Simulation summary

crystal	space group	system	method	remark	result	experiment
tetragonal Nb2Cu	P4/nmm	-	r2SCAN+SOC	-	density of states within about 0.2 eV of the Fermi level 0.728 states/eV per atom	-
beta-TaNO	-	-	HSE06	-	computed smallest direct gap 3.375 eV	smallest direct gap 2.67 eV (powder, optical)
orthorhombic AuNCO	Cmcm	constrained to the AgNCO lattice	GW (G0W0@PBE)	-	computed smallest direct gap 1.835 eV	-
tetragonal Mg2SnSiP4	I-4	-	r2SCAN	-	energy of formation -0.46 eV per atom	-
trigonal CeZrPd2Sb2	P-3m1	-	HSE06	not the ground state	net moment 0.18 μB per atom	-
cubic Ag4LaY	F-43m	-	PBEsol	-	volume 21.4 Å³ per atom	-
tetragonal Nb2Pt	I4/mcm	pressure: 6 GPa	HSE06	without LO-TO splitting	top optical phonon 287 cm⁻¹	-
monoclinic Mg2Ta2IBr7	Cm	constrained to the Mg2V2IBr7 lattice	r2SCAN+D3(BJ)	-	mean distance to the nearest neighbour 2.627 Å; mean distance from the Ta site to its 6 nearest neighbours 2.714 Å	-
tetragonal LaCo2SiAs	I4mm	-	r2SCAN	-	density of states within about 0.2 eV of the Fermi level 0.505 states/eV per atom; spin polarisation near the Fermi level -4.79 %; largest spin moment on one atom 0.925 μB	-
orthorhombic Al3PAs2	Imm2	-	r2SCAN	-	hole mass (harmonic mean over directions) 0.299 m_e	-
tetragonal Cd4MgSeTe4	I-4m2	-	PET-OMAD-S (machine-learned potential)	-	lowest optical phonon at the zone centre (negative if imaginary) 27.39 cm⁻¹	-
monoclinic CuBi2F8	C2/m	-	MGGAC	-	net moment 0.09 μB per atom	-
cubic MnAu2Ga	Fm-3m	+2.4% strain along the [110] axis, no transverse cell relaxation	SCAN+rVV10	-	net moment 1.05 μB per atom	-
tetragonal LiCa2PSe	P4/mmm	-	PBEsol	-	volume 25.5 Å³ per atom	-
rhombohedral NaIrF6	R-3	-	PBEsol	doubtful: two programs disagree under PBEsol	volume 16.3 Å³ per atom	-
tetragonal MnGa2	P4/mmm	-	HSE06	doubtful	energy of formation -0.01 eV per atom	-
monoclinic AgAuCl4	C2/c	(001) biaxial strain, ε∥ = +2%, ε⊥ = 0	HSE06+D3(BJ)	-	computed smallest direct gap 2.063 eV; energy relative to the unstrained cell 2.107 meV/atom; mean in-plane stress, positive in tension 0.659 GPa	-
AlTe	R-3m	+1.5% biaxial strain in the (0001) plane	r2SCAN+rVV10	-	volume 32.1 Å³ per atom	-
orthorhombic Al4TiSnO10	Amm2	-	MACE-MPA-0 (machine-learned potential)	-	lowest optical phonon at the zone centre (negative if imaginary) 130.3 cm⁻¹	-
In2GaF5	I4mm	-	LDA	-	volume 17.5 Å³ per atom	-
hexagonal Ag5Si	P-62m	-	r2SCAN	-	density 9.337 g/cm³; mean distance to the nearest neighbour 2.836 Å; lattice constant a 4.996 Å; lattice constant c 4.668 Å; mean distance from the Ag site to its 12 nearest neighbours 2.879 Å	-
tetragonal Cu2AlGaTe4	I-4	-	PBEsol	-	energy of formation -0.27 eV per atom	-
fcc Pt	-	-	PBEsol	-	density of states within about 0.2 eV of the Fermi level 1.803 states/eV per atom; mean Fermi velocity 4.336 10⁵ m/s; Drude plasma energy (mean over directions) 8.882 eV; resistivity times mean free path, ρλ (mean over directions) 3.454 10⁻¹⁶ Ω m²	plasma energy 5.15 eV (fcc, optical)
monoclinic SrCaN4	C2	+1% [010] uniaxial strain	LAK	-	density of states within about 0.2 eV of the Fermi level 0.438 states/eV per atom	-
rhombohedral CuIn2	R-3m	-	HSE06	-	energy of formation 0.11 eV per atom	-
triclinic BaBO3	P1	-	OFR2	-	volume 15.3 Å³ per atom	-
monoclinic In2AlSb3	Cm	-	r2SCAN	-	volume 26.2 Å³ per atom	-
trigonal NaHgBiF6	P3	-	AM05	-	computed smallest direct gap 3.638 eV	-
tetragonal CoPtNiAl3	P4mm	-	LDA	-	density of states within about 0.2 eV of the Fermi level 0.475 states/eV per atom	-
Na2HgSnSSe3	Cm	-	r2SCAN	-	shear modulus (Hill average) 6.16 GPa; Young's modulus (Hill average) 17.31 GPa; Poisson's ratio (Hill average) 0.404; longitudinal speed of sound in a polycrystal 2.945 km/s; transverse speed of sound in a polycrystal 1.180 km/s	-
tetragonal NaScW2O8	I-4	-	PET-OMAD-S (machine-learned potential)	-	volume 11.6 Å³ per atom	-
rhombohedral HfZrNiGa3	R3m	-	r2SCAN	-	density 9.356 g/cm³; mean distance to the nearest neighbour 2.666 Å; mean distance from Hf to its 16 nearest neighbours 3.041 Å; mean distance from Zr to its 16 nearest neighbours 3.042 Å	-